elpasolite-type (NH4)2NaGaF6 by r2SCAN+rVV10 => computed band-gap energy 6.98 eV
potassium zinc telluride K2ZnTe2 (Ibam, orthorhombic) by an optimally tuned hybrid with spin-orbit coupling => computed band-gap energy 3.51 eV; vs measured: band gap = 3.0 eV (powder, optical)
ReSi23O48 (P1, triclinic) by DFT-HSE06 => computed band-gap energy 2.37 eV
magnesium zinc selenide MgZn4Se5 (P3m1, trigonal) by DD-RSH-CAM with spin-orbit coupling => computed band-gap energy 3.09 eV